RuCo3N (C2, No. 5); HSE06; highest spin magnetic moment among all atomic sites: 2.084 Bohr magnetons
Al4NbRu5 (P4/m, No. 83), strained +1.5% in shear between [110] and [001]; PBEsol; mean nearest-neighbour (NN) spacing: 2.582 Å; d_min(Al–first shell): 2.570 Å; maximum distance from Al to its first-shell neighbors: 2.633 Å
Co5Zn8 (I-43m, No. 217); PBE; electronic density of states near the Fermi level (within about 0.4 eV): 0.891 states/eV per atom; degree of spin polarisation around EF: -50.22 %; highest spin magnetic moment among all atomic sites: 1.320 Bohr magnetons
Na2CuClBr2 (P3m1, No. 156); HSE06; computed energy band gap: 3.21 eV
Al2PSb (R3m, No. 160), (0001) biaxial strain, ε = +1.6%; PBE; strain energy Es: 5.293 meV per atom; average in-plane normal stress (+ tensile, − compressive): 2.032 GPa
TlAg2I3 (Cmcm), on the lattice of CsAg2I3; PBEsol (remark: without LO-TO splitting); top zone-centre optical mode: 160 cm⁻¹
B2NP (P-6m2); PBE+D3; cell volume per atom: 12.6 Å3/atom
gamma-copper monoiodide (F-43m, No. 216); GFN1-xTB (tight binding); cell volume per atom: 29.7 Å3/atom; vs experimental value: volume = 29.08 Å³/atom (diffraction)